Calculated properties

formula & space group & case & method & remark & result & measured \\
\hline
Nb₂MnFe & P4/mmm & - & LAK & doubtful & average vF 4.685 10⁵ m/s & - \\
AgThCuS₃ & Cmcm & on the lattice of KThCuS3 & r²SCAN+D4+SOC & doubtful & hole effective mass mh* harmonically averaged over directions 1.038 m₀ & - \\
Ta2O5 & Pmm2 & - & DFT (LDA) & - & maximum first-shell bond length around oxygen 2.120 Å & - \\
RhNiCu & I4mm & +1% biaxial strain in the (001) plane & PET-OMat-S (machine-learned potential) & - & ΔE vs. the undeformed cell 1.244 meV/atom; mean in-plane normal stress in the tension-positive convention 1.598 GPa & - \\
Ga₂NP & R3m & on the lattice of Al2NP & DFT-PBEsol & - & mean density of states in a window of roughly ±0.2 eV centred on EF 0.082 states/eV per atom & - \\
RhPd2 & C2/m & -1.5% uniaxial strain along [100] & DFT-PBE & - & lattice constant a 14.07 Å; lattice parameter b 2.795 Å; lattice parameter c 4.765 Å; density ρ 11.81 g/cm^3; mean distance to the closest neighbouring atom 2.704 Å; minimum first-shell coordination distance d_min of Rh 2.664 Å & - \\
LuGa2AlO6 & R3 & - & optB88-vdW & - & theoretical band-gap energy 2.76 eV & - \\
AlB₃N₄ & Pmm2 & at 1 GPa & SevenNet-l3i5+D3(BJ) (machine-learned potential) & doubtful: it relaxed to a cell whose proportions differ from the given one's by over 8% & V/N 11.0 Å^3/atom & - \\
B6P & R-3m & - & DFT-PBE & - & lattice constant a 5.993 Å; lattice parameter c 11.85 Å; density ρ 2.590 g/cm^3; mean distance to the closest neighbouring atom 1.769 Å; minimum first-shell coordination distance d_min of B 1.740 Å; maximum first-shell bond length around boron 1.917 Å & a = 5.984, c = 11.85 Å (rhombohedral, hexagonal axes), density = 2.6 g/cm³ (crystal or theoretical maximum density) \\
NaMnZr₂F₁₁ & C2/m & - & PBE+U & - & V/N 15.3 Å^3/atom & volume = 14.37 Å³/atom (293 K, diffraction) \\
MgZnSiSe₄ & C2/m & - & DFT-PBE & - & density ρ 4.218 g/cm^3; mean distance to the closest neighbouring atom 2.414 Å; lattice constant a 13.59 Å; lattice parameter b 7.260 Å; lattice parameter c 7.039 Å; β (conventional cell) 100.4 ° & - \\
Ge₃Sc₂Se₃Te₃ & C2/m & +0.8% uniaxial strain along [001] & PET-OMat-S (machine-learned potential) & - & ΔE vs. the undeformed cell 0.318 meV/atom; axial stress under uniaxial loading (tensile positive) 0.492 GPa & - \\
trinickel silicide (Ni₃Si) & Pm3̄m & - & optB88-vdW & - & theoretical band-gap energy 0.00 eV & band gap = 0 eV (metallic, no gap) \\
perovskite rubidium manganese trifluoride & Pm3̄m & - & SevenNet-0 (machine-learned potential) & - & G_VRH 26.21 GPa; VRH-averaged elastic modulus E 67.22 GPa; isotropic Poisson ratio (VRH) 0.282; polycrystalline longitudinal sound velocity 4.608 km s⁻¹; S-wave velocity of the polycrystalline material 2.537 km s⁻¹; elastic-constant Debye temperature TD 333.4 K & shear modulus = 34.1 GPa (perovskite (cubic), 295 K, Hill average from single-crystal constants, ultrasonic pulse), Poisson's ratio = 0.283 (cubic perovskite, 295 K, Hill average of single-crystal elastic constants, ultrasonic pulse), longitudinal speed of sound = 5.12 km/s (perovskite structure, polycrystal), transverse speed of sound = 2.811 km/s (cubic perovskite, 295 K, Hill average of single-crystal elastic constants, ultrasonic pulse), Debye temperature = 376.7 K (perovskite (cubic), 300 K, from elastic constants, from room-temperature elastic constants, Hill average, ultrasonic pulse) \\
SrCaVO₄ & I4mm & - & CHGNet 0.3.0 (machine-learned potential) & - & G_VRH 36.91 GPa; VRH-averaged elastic modulus E 99.35 GPa; C11 140.9 GPa; C12 67.59 GPa; C13 101.8 GPa; C33 172.0 GPa & - \\
Li₂TaVO₆ & R3 & on the lattice of Li2TaNbO6 & DFT (LDA) & - & mean distance to the closest neighbouring atom 1.859 Å; average distance from the V site to its 6 nearest neighbors 1.908 Å & - \\